Task: estimate the PBE result for Sc2Ir5AlB2 in P4/mbm.
Answer: heat of formation -0.9 eV per atom

Task: estimate the r2SCAN result for MgNb2B6 in P6/mmm.
Answer: heat of formation -0.6 eV per atom

Q: What does r2SCAN+U give for BeF5Ni in P1?
A: The heat of formation is -2.5 eV per atom.

Q: What does r2SCAN+rVV10 give for CClLu in C2/m?
A: The heat of formation is -1.5 eV per atom.

Task: estimate the r2SCAN+U result for K2Ni3F9 in Cmmm.
Answer: heat of formation -2.4 eV per atom

Task: estimate the r2SCAN+D4 result for Br4ClRh2Te in P-1.
Answer: heat of formation -0.6 eV per atom

Task: estimate the r2SCAN result for Ba11Sb4Se5 in C2/m.
Answer: heat of formation -1.8 eV per atom

Task: estimate the r2SCAN result for ScIr2B2 in Fddd.
Answer: heat of formation -0.7 eV per atom

Task: estimate the rev-vdW-DF2 result for LiOTl in P4/nmm.
Answer: heat of formation -1.3 eV per atom

Experiment gives Ga2Ru (Fddd) a formation enthalpy of -123 kJ/mol (give or take 0.017, by direct synthesis calorimetry).
Task: estimate the PBE result for Ga2Ru in P6222.
Answer: heat of formation -0.4 eV per atom

Q: What does r2SCAN give for Cs3F12Mn4 in P4/mmm?
A: The heat of formation is -2.9 eV per atom.

Task: estimate the r2SCAN result for cubic double perovskite AlO6Sr2Ta.
Answer: heat of formation -3.4 eV per atom

Q: What does r2SCAN give for Cs4GeO4 in P-421c?
A: The heat of formation is -1.7 eV per atom.

Q: What does r2SCAN give for ordered Ba2.5Sr0.5O5C in Pmc21?
A: The heat of formation is -2.5 eV per atom.

Q: What does r2SCAN+U give for CrV7O8 in C2/m?
A: The heat of formation is -2.1 eV per atom.

Q: What does r2SCAN give for CuPd6SbTm in F-43m?
A: The heat of formation is -0.3 eV per atom.